DFT results

Compound; Symmetry; Case; Functional; Remark; Result; expt.
Pt5AlSi; P4/mmm, #123; -; r2SCAN+SOC; -; volume 15 Å³ per atom; -
Ba3Sr; P4/mmm; -; WC; -; ΔHf 0.0 eV/atom; -
Rb2InAlS4; P2/m, #10; -; SevenNet-l3i5 (machine-learned potential); -; lowest zone-centre optic mode frequency (negative when imaginary) 58.99 1/cm; -
Mo2AlC; R-3m, #166; -; DFT-HSE06; -; calculated Eg 0.0 eV; -
Sr5MgO6; C2/m, #12; (100) biaxial strain, ε = +3%; DFT-PBEsol; -; average in-plane normal stress (+ tensile, − compressive) 5.277 GPa; -
NbFeNiSi2; I-4m2, #119; -; MACE-MPA-0 (machine-learned potential); -; volume 13 Å³ per atom; -
Zr2IClBr4; Pm, #6; -; OFR2; doubtful: it includes the strain energy of another functional's geometry; energy relative to the composition-weighted average of ZrIBr2 and ZrClBr2 in their Ama2 forms -3.548 meV/atom; -
macedonite (PbTiO3); -; ε_[100] = +2%, uniaxial; DFT-PBEsol; without LO-TO splitting; highest-frequency Γ mode without LO–TO splitting 646 1/cm; unstrained PbTiO3 (tetragonal perovskite, P4mm): highest zone-centre phonon 626.8 cm⁻¹ (ceramic, 300 K, unpolarised Raman)
PbHg2TeSSe; P2_1, #4; -; DFT-PBEsol; doubtful; "orientationally averaged electronic relative permittivity εr,∞ 11.33; orientationally averaged refractive index in the long-wavelength limit 3.365"; -
BaMgGe; P4/nmm, #129; -; r2SCAN+SOC; -; calculated Eg 0.0 eV; -
FrOsF6; R-3; -; DFT-HSE06; -; calculated Eg 3.7 eV; -
In2Ga2Sb3As; P3m1; -3% biaxial strain in the (0001) plane; r2SCAN+rVV10; -; electronic DOS in a window of about ±0.2 eV centered on the Fermi energy 0.065 states/eV per atom; -
Te4As3PI4; P3m1, #156; ε_[1-100] = +0.8%, uniaxial; r2SCAN+D3(BJ); -; lowest zone-centre optic mode frequency (negative when imaginary) 58.20 1/cm; -
Ta5Rh; P4/mmm, #123; -; r2SCAN+rVV10; -; electronic DOS in a window of about ±0.4 eV centered on the Fermi energy 0.779 states/eV per atom; -
NaLa2C3O9F; P-6m2, #187; -; r2SCAN+D3(BJ); -; "lowest zone-centre optic mode frequency (negative when imaginary) 54.54 1/cm; orientationally averaged electronic relative permittivity εr,∞ 2.986; orientationally averaged refractive index in the long-wavelength limit 1.728; refractive index difference ne − no -0.182"; -
ZnHOF; R3m, #160; initial space group R3m; SOGGA11; -; calculated Eg 3.7 eV; ZnHOF (Pna21): optical gap 3.25 eV (298 K, indirect transition assumed in Tauc analysis, UV-Vis Tauc plot)